Simulation summary

With GGA-PBE, we obtain for trigonal AlCu<sub>2</sub>InO<sub>4</sub> [P-3m1] a theoretical electronic band gap of 0.61 eV.
Calculations on tetragonal Pb<sub>3</sub>Tl<sub>2</sub>O<sub>5</sub>F<sub>2</sub> [I4/mmm] with HSE06 hybrid DFT yield a theoretical electronic band gap of 1.37 eV.
Experimentally, ZnSnO3 (R-3) at ambient pressure has a band gap of 3.7 eV (powder, optical absorption). With PBE+D3(BJ), we obtain for rhombohedral ZnSnO<sub>3</sub> [R32] (at 15 GPa) a theoretical electronic band gap of 1.20 eV.
With r2SCAN0, we obtain for rhombohedral Zn<sub>2</sub>TiSnO<sub>6</sub> [R3] a theoretical electronic band gap of 5.47 eV.